{"compound": "Rh2Th", "space_group": "P63/mmc", "system": "at a pressure of 3 GPa", "method": "r2SCAN+SOC", "average volume per atom [Å3/atom]": 18.6, "experimental value": "Rh2Th (P63/mmc) at ambient pressure: volume = 18.09 Å³/atom (diffraction)"}
{"compound": "CaMgF4", "space_group": "P4/mmm", "system": "+2% biaxial strain in the (100) plane", "method": "PET-OMat-S (machine-learned potential)", "average volume per atom [Å3/atom]": 12.4}
{"compound": "GdIr3B4", "space_group": "P63/m", "method": "PBE+U", "average volume per atom [Å3/atom]": 11.6}
{"compound": "GeBiSbTe4", "space_group": "C2/m", "system": "(001)-plane biaxial strain: -0.8%", "method": "MACE-MPA-0 (machine-learned potential)", "average volume per atom [Å3/atom]": 31.1}
{"compound": "NbTiN2", "space_group": "P4/mmm", "system": "+1% [110] uniaxial strain", "method": "DFT-PBE", "average volume per atom [Å3/atom]": 10.3}
{"compound": "MnCoSm2O6", "space_group": "P21/c", "method": "PBE+U", "average volume per atom [Å3/atom]": 11.7}
{"compound": "BaCdVO4", "space_group": "I4mm", "method": "CHGNet 0.3.0 (machine-learned potential)", "average volume per atom [Å3/atom]": 14.1}
{"compound": "Pd2CaP2", "space_group": "I4/mmm", "method": "rVV10", "average volume per atom [Å3/atom]": 17.4}